Computed values

At the r2SCAN level, tetragonal K$_{2}$MoOCl$_{5}$ [I4mm] (-3% uniaxial strain along [100], other dimensions held) shows a mean distance to the nearest neighbour of 2.469 Å, a shortest distance from Cl to its first shell of neighbours of 2.396 Å and a longest distance from Cl to its first shell of neighbours of 2.522 Å.

According to r2SCAN, trigonal Na$_{2}$O [P$\bar{3}$m1] has a formation energy of -1.2 eV/atom. In the lab, Na2O (Fm-3m) shows a formation enthalpy of -414.22 kJ/mol (298.15 K).

According to r²SCANh, X2 phase Y$_{2}$SiO$_{5}$ (+2% biaxial strain in the (001) plane) has a computed band gap of 6.1 eV. As measured, unstrained Y2SiO5 (C2/c) has an optical gap of 6.69 eV (8 K).

According to evGW0@r²SCAN, monoclinic Y$_{6}$ScInN$_{8}$ [P2/m] (+0.8% uniaxial strain along [100]) has a computed band gap of 1.1 eV.

At the MACE-MPA-0 (machine-learned potential) level, SnSe [Imm2] (remark: doubtful: it includes the strain energy of another functional's geometry) shows a formation energy of -0.4 eV/atom. Experimentally, SnSe (SOL-B) has a formation enthalpy of -22.6 kcal/mol (298 K).

At the HSE06 level, rhombohedral KScBi$_{2}$O$_{6}$ [R3] (R3 order with 25% unlike pairs) shows a volume of 14 Å³/atom.

According to PBEsol, trigonal Pt$_{3}$Co$_{5}$Pd$_{2}$ [P3m1] (on the lattice of Fe3Co5Pd2) has a net magnetic moment of 1.0 μB/atom.

At the PET-OMAD-S (machine-learned potential) level, orthorhombic Zr$_{3}$GeP [Cmcm] shows a volume of 20 Å³/atom.

At the r2SCAN level, La2Co4InGa3 [P-4m2] (+0.5% uniaxial strain along [001]) shows a mean transverse strain of -0.186 %.

At the r²SCAN+rVV10 level, tetragonal Cs$_{2}$CrF$_{4}$ [I4/mmm] (remark: not the ground state; doubtful) shows a hole mass (harmonic mean over directions) of 4.167 m_e.

At the rev-vdW-DF2 level, Hf3SnS7Se [P3m1] shows a mean electron effective mass of 0.55 m_e.

At the r2SCAN level, tetragonal BaCuPS$_{4}$ [I$\bar{4}$] shows a bulk modulus of 35 GPa.

At the HSE06 level, tetragonal CaCoAgSi$_{2}$ [I$\bar{4}$m2] (on the lattice of CaCoCuSi2) shows a computed band gap of 0.0 eV.

According to optB88-vdW, tetragonal Ti$_{4}$CoCu$_{8}$Al$_{3}$ [P4/mmm] (at 4 GPa) has a density of states within about 0.4 eV of the Fermi level of 0.758 states/eV per atom, a spin polarisation near the Fermi level of -10.36 % and a largest spin moment on one atom of 1.217 μB.

At the vdW-DF2 level, LiBa2CuO4 [P4/mmm] shows a lowest optical phonon at the zone centre (negative if imaginary) of 63.08 cm⁻¹.

According to MACE-MPA-0 (machine-learned potential), orthorhombic Mo$_{2}$Ni$_{3}$Au$_{3}$ [Pmmn] has a lowest optical phonon at the zone centre (negative if imaginary) of 49.10 cm⁻¹.